First-principles data

We ran r2SCAN+rVV10 on ordered Mg0.2Hg0.8Te (I-4m2) and found that its magnetic moment is 0.00 μB/atom.
We ran DFT-r2SCAN on ZrV3O9 (C2/c) (remark: the magnetic order is undecided) and found that its magnetic moment is 0.08 μB/atom.
We ran DFT-r2SCAN on IrIn5 (I4/mcm) and found that its magnetic moment is 0.00 μB/atom.
We ran DFT-r2SCAN on Ti8ON4 (P-4m2) and found that its magnetic moment is 0.00 μB/atom.
We ran DFT-r2SCAN on HoPtAs (P63/mmc) (remark: 4f moments left out) and found that its magnetic moment is 0.00 μB/atom.
When Zn3CoFe8O16 (R3m) is calculated with r2SCAN+U, the magnetic moment is 0.00 μB/atom.
When Sr2MnWO6 (P21/c) is calculated with r2SCAN+U, the magnetic moment is 0.00 μB/atom.
When Ca4S3 (R-3m) is calculated with r2SCAN+rVV10, the magnetic moment is 0.00 μB/atom.
We ran optB86b-vdW on Ti2CN (R-3m) and found that its magnetic moment is 0.00 μB/atom.
We ran rev-vdW-DF2 on Sr2In2S5 (P-3m1) and found that its magnetic moment is 0.00 μB/atom.
We ran r2SCAN+rVV10 on BiBO3 (P21/c) and found that its magnetic moment is 0.00 μB/atom.
We ran r2SCAN+rVV10 on ordered InSe0.75S0.25 (Cm) and found that its magnetic moment is 0.00 μB/atom.
We ran r2SCAN+U on Li4Mn3Fe3Sb2O16 (P1) and found that its magnetic moment is 0.11 μB/atom.
When NdSc(PO4)2 (I-4m2) is calculated with DFT-HSE06 (remark: 4f moments left out), the magnetic moment is 0.00 μB/atom.
When Sr5Bi2O2 (P4/mmm) is calculated with r2SCAN+rVV10, the magnetic moment is 0.00 μB/atom.
When TbZnAl (P63/mmc) is calculated with DFT-r2SCAN (remark: 4f moments left out), the magnetic moment is 0.00 μB/atom.
When ordered Hg0.25Cd0.75Te (P-43m) is calculated with DFT-r2SCAN, the magnetic moment is 0.00 μB/atom.
When NaCd3O4 (Pm-3m) is calculated with DFT-r2SCAN (remark: the magnetic order is undecided), the magnetic moment is 0.08 μB/atom.
When V8O (P42/mnm) is calculated with DFT-r2SCAN, the magnetic moment is 0.00 μB/atom.
We ran DFT-HSE06 on Dy3Ga5O12 (Ia-3d) (remark: 4f moments left out) and found that its magnetic moment is 0.00 μB/atom.
We ran r2SCAN+rVV10 on CoPt3 (Pm-3m) and found that its magnetic moment is 0.77 μB/atom. Experiment gives CoPt3 (Pm-3m) a saturation moment per atom of 0.7 μB.
When Sb2AsS2 (C2/m) is calculated with optB86b-vdW, the magnetic moment is 0.00 μB/atom.
When Ca4Al6O12Te (I-43m) is calculated with r2SCANh, the magnetic moment is 0.00 μB/atom.
When BaTa2O6 (Cmcm) is calculated with DFT-r2SCAN, the magnetic moment is 0.00 μB/atom.